Formula  Symmetry  experiment  Functional  net magnetization [Bohr magnetons per atom]
orthorhombic Fr$_2$Mn$_3$S$_4$  Ibam, No. 72  -  r²SCAN+rVV10  0.00
rhombohedral Zr$_3$VSe$_6$  R$\bar{3}$, No. 148  -  DFT (r2SCAN)  0.00
orthorhombic Li$_2$Ca$_3$N$_6$  Pmma, No. 51  -  DFT (r2SCAN)  0.02
GdVO4  I41/a  -  DFT (r2SCAN)  0.00
tetragonal Ti$_3$Co$_2$Pt  P4/mmm, No. 123  -  DFT (r2SCAN)  0.48
tetragonal LiUCl$_4$  I4$_1$/a, No. 88  -  r²SCAN+U  0.50
monoclinic Rb$_2$VSe$_3$  C2/m, No. 12  -  r²SCAN+rVV10  0.00
rhombohedral Fe$_3$Ni$_2$  R$\bar{3}$m, No. 166  Fe0.6Ni0.4 (alloy, Fm-3m): saturation moment per atom = 1.8 μB (experimental value quoted from Swartzendruber et al.)  DFT (r2SCAN)  1.98
monoclinic FeB$_4$O$_7$  P2$_1$/m, No. 11  -  r²SCAN+U  0.00
tetragonal CoPd$_9$Pt$_2$  P4/mmm, No. 123  -  DFT (r2SCAN)  0.50
monoclinic MnRuPt$_6$  C2/m, No. 12  -  DFT (r2SCAN)  0.00
monoclinic Li$_2$Mn$_3$GaO$_8$  C2/m, No. 12  -  r²SCAN+U  0.00
tetragonal Gd$_2$Pd$_2$Cd  P4/mbm, No. 127  -  DFT (r2SCAN)  0.00
tetragonal V$_2$FeNiIr$_2$Al$_2$  P$\bar{4}$m2, No. 115  -  DFT (r2SCAN)  0.23
tetragonal Zr$_3$MnRu$_2$  P4/mmm, No. 123  -  DFT (r2SCAN)  0.00
rhombohedral HfNb$_2$Co$_9$  R$\bar{3}$m, No. 166  -  DFT (r2SCAN)  1.14
RuK<sub>3</sub>Cl<sub>2</sub>F<sub>6</sub>  #164  -  DFT (r2SCAN)  0.00
tetragonal ZrCoCuSi$_2$  I$\bar{4}$m2, No. 119  -  DFT (r2SCAN)  0.00
orthorhombic NiGeF$_4$  Pmn2$_1$, No. 31  -  r²SCAN+U  0.00
tetragonal Ca$_{10}$Sn$_6$F  I$\bar{4}$2m, No. 121  -  DFT (r2SCAN)  0.00
CaCoGa2  Cmcm  -  DFT (r2SCAN)  0.00
triclinic AuPuI$_6$  P$\bar{1}$, No. 2  -  r²SCAN+rVV10  0.00
tetragonal Ni$_6$In$_2$C  P4/mmm, No. 123  -  DFT (r2SCAN)  0.11
monoclinic FeGaCl$_5$  C2/c, No. 15  -  r²SCAN+U+rVV10  0.00